First-principles data

crystal & symmetry & case & functional & calculated bandgap energy [eV] & measured \\
\hline
Al2B3N4P & Imm2 & +3.38% shear strain between [001] and [100] & revTPSS & 0.79 & - \\
siderite (FeCO$_{3}$) & R$\bar{3}$c, No. 167 & under uniaxial strain of -1.5% in the [1$\bar{1}$00] direction & r2SCAN & 0.00 & - \\
hexagonal Y$_{5}$Sb$_{3}$ & P6$_{3}$/mcm, No. 193 & under uniaxial strain of -1% in the [1$\bar{1}$00] direction & LDA & 0.00 & - \\
6H-SiC & - & - & HSE06@PBE & 2.97 & band gap = 3.0 eV (6H, indirect) \\
PtAs2 & Pa-3 & - & r2SCAN & 0.35 & band gap = 0.55 eV \\
rhombohedral Al$_{7}$As$_{4}$Sb$_{3}$ & R3m, No. 160 & +1% (0001) biaxial strain & HSE06 & 1.20 & Al7As4Sb3 (alloy, F-43m): band gap = 1.64 eV (film, photocurrent spectrum) \\
rhombohedral WHfS$_{4}$ & R3m, No. 160 & at the lattice parameters of WMoS$_{4}$ & vdW-DF & 0.00 & - \\
CuInTe2 & C2/m & -1% biaxial strain in the (100) plane & PBE & 0.00 & unstrained CuInTe2 (chalcopyrite, I-42d): band gap = 0.95 eV (298 K) \\
monoclinic RuCo$_{3}$PtSi$_{10}$ & Cm, No. 8 & at 12 GPa & PBEsol & 0.00 & - \\
monoclinic MgZnO$_{2}$ & Cm, No. 8 & (100) in-plane biaxial strain of +2%, no out-of-plane cell relaxation & r2SCAN+rVV10 & 2.40 & MgZnO2 (alloy, P63mc): band gap = 4.5 eV (film) \\
WPtS4 & P-6m2 & -2% biaxial strain in the (0001) plane & PBEsol & 0.00 & - \\
rhombohedral PtCo$_{3}$SiS$_{2}$ & R$\bar{3}$m, No. 166 & - & PBEsol & 0.00 & - \\